crystal & symmetry & system & lab value & theory & result \\
\hline
ZnSiO$_3$ & Imm2 & - & ZnSiO3 (amorphous): density = 3.86 g/cm³ (glass) & DFT (r2SCAN) & unit-cell edge length a 2.743 Å; cell parameter along the b axis 10.85 Å; c lattice constant 5.851 Å; calculated density 5.399 g cm⁻³; average nearest-neighbour interatomic distance 1.827 Å \\
GdMnGe$_2$O$_7$ & Cmme & - & - & PBE+U & unit-cell edge length a 7.982 Å; cell parameter along the b axis 13.66 Å; c lattice constant 4.810 Å \\
β-Y$_2$Si$_2$O$_7$ & C2/m & - & a = 6.875, b = 8.97, c = 4.721 Å (powder diffraction, on the paper's own axes), density = 4.02 g/cm³ (β, theoretical (X-ray) density) & DFT (r2SCAN) & unit-cell edge length a 6.883 Å; cell parameter along the b axis 8.993 Å; c lattice constant 4.736 Å; calculated density 4.004 g cm⁻³; average nearest-neighbour interatomic distance 1.741 Å; β angle of the conventional unit cell 101.8 ° \\
ordered Mg$_{0.2}$Zn$_{0.8}$S & R3m & +3% (0001) biaxial strain & - & DFT (LDA) & unit-cell edge length a 3.900 Å; c lattice constant 45.65 Å; calculated density 3.697 g cm⁻³; average nearest-neighbour interatomic distance 2.320 Å; distance from sulfur to the closest atom in its first coordination shell 2.304 Å; longest S bond length in the first coordination shell 2.431 Å \\
ordered CdSe$_{0.5}$Te$_{0.5}$ & R3m & - & - & DFT (PBE) & unit-cell edge length a 4.533 Å; c lattice constant 22.20 Å; calculated density 5.440 g cm⁻³; average nearest-neighbour interatomic distance 2.730 Å; distance from cadmium to the closest atom in its first coordination shell 2.679 Å; longest Cd bond length in the first coordination shell 2.862 Å \\
FeCr$_2$PtO$_6$ & Cmmm & - & - & PBE+U & unit-cell edge length a 7.282 Å; cell parameter along the b axis 9.950 Å; c lattice constant 3.074 Å \\
ordered Ta$_{0.5}$Nb$_{0.5}$Ru$_3$ & P4/mmm & +1.6% (001) biaxial strain & - & DFT (LDA) & unit-cell edge length a 3.883 Å; c lattice constant 7.506 Å; calculated density 12.92 g cm⁻³; average nearest-neighbour interatomic distance 2.700 Å; distance from niobium to the closest atom in its first coordination shell 2.700 Å; longest Nb bond length in the first coordination shell 2.746 Å \\
PdNi$_3$In$_2$ & P-6m2 & -1.5% (0001) biaxial strain & - & DFT (PBEsol) & unit-cell edge length a 4.969 Å; c lattice constant 4.349 Å; calculated density 9.147 g cm⁻³; average nearest-neighbour interatomic distance 2.512 Å; distance from indium to the closest atom in its first coordination shell 2.484 Å; longest In bond length in the first coordination shell 2.869 Å \\
Ba$_2$ScTaO$_6$ & P4/mmm & - & - & DFT (PBE) & unit-cell edge length a 4.131 Å; c lattice constant 8.394 Å; calculated density 6.916 g cm⁻³; average nearest-neighbour interatomic distance 2.185 Å; distance from scandium to the closest atom in its first coordination shell 2.065 Å; longest Sc bond length in the first coordination shell 2.234 Å \\
MnAlO$_3$ & P-1 & - & - & DFT (PBE) & unit-cell edge length a 4.818 Å; cell parameter along the b axis 4.951 Å; c lattice constant 5.196 Å; calculated density 4.457 g cm⁻³; average nearest-neighbour interatomic distance 1.876 Å \\
ordered Hf$_{0.5}$Ti$_{0.5}$VSi$_4$ & Cm & - & - & DFT (r2SCAN) & unit-cell edge length a 13.56 Å; cell parameter along the b axis 3.507 Å; c lattice constant 7.092 Å; calculated density 5.444 g cm⁻³; average nearest-neighbour interatomic distance 2.471 Å; β angle of the conventional unit cell 90.00 ° \\
NaAgCl$_2$ & P3m1 & - & - & DFT (PBEsol) & unit-cell edge length a 3.946 Å; c lattice constant 18.70 Å; calculated density 3.985 g cm⁻³; average nearest-neighbour interatomic distance 2.750 Å \\
CoNiTi$_2$O$_6$ & R3 & - & - & PBE+U & unit-cell edge length a 5.091 Å; c lattice constant 13.98 Å \\
TiCo$_6$Ge$_6$ & P6/mmm & - & - & DFT (PBEsol) & unit-cell edge length a 4.961 Å; c lattice constant 7.643 Å; calculated density 8.534 g cm⁻³; average nearest-neighbour interatomic distance 2.421 Å; distance from cobalt to the closest atom in its first coordination shell 2.380 Å; longest Co bond length in the first coordination shell 2.564 Å \\
Ba$_2$SiN$_2$Cl$_2$ & C2/m & at a pressure of 2 GPa & - & DFT (PBE) & unit-cell edge length a 11.04 Å; cell parameter along the b axis 4.432 Å; c lattice constant 7.508 Å; calculated density 3.715 g cm⁻³; average nearest-neighbour interatomic distance 2.357 Å \\
TiHfCN & R3m & +2.4% [1-100] uniaxial strain & - & DFT (PBE) & unit-cell edge length a 3.210 Å; c lattice constant 15.33 Å; calculated density 9.324 g cm⁻³; average nearest-neighbour interatomic distance 2.209 Å; distance from titanium to the closest atom in its first coordination shell 2.182 Å; longest Ti bond length in the first coordination shell 2.265 Å \\